DFT results

- trigonal HgLa₂O₄ [P-3m1]: DD-r2SCANH with spin-orbit coupling calculated Eg 4.3 eV
- hexagonal MgNa₂Si [P6₃/mmc]: r2SCAN+rVV10 calculated Eg 0.2 eV
- monoclinic AsGe₂Hg₂P₃ [C2]: HSE calculated Eg 0.5 eV
- tetragonal Be₂La₂N₁₀OP₄Sr [P4bm]: r²SCAN calculated Eg 3.7 eV
- Ba3Sc2F12 [P4/mbm]: HSE calculated Eg 8.6 eV
- monoclinic HNaTe [P2₁/m]: HSE calculated Eg 2.9 eV
- cubic trimanganese silicide [Pm-3m]: r²SCAN calculated Eg 0.0 eV [experiment: Mn3Si (Fm-3m): band gap 0 eV (a metal, no gap)]
- trigonal As₂CaO₆ [P-31m]: DD-r2SCANH with spin-orbit coupling calculated Eg 7.3 eV
- Th2SiH2S [P-3m1]: HSE calculated Eg 0.5 eV
- monoclinic Cd₂GaNbO₆ [P2₁/c]: r2SCANh calculated Eg 4.0 eV
- trigonal Ge₂Ta₂Tc₅ [P3m1]: r²SCAN calculated Eg 0.0 eV
- rhombohedral Nb₃O₁₅TeTl₁₁ [R3]: HSE calculated Eg 3.3 eV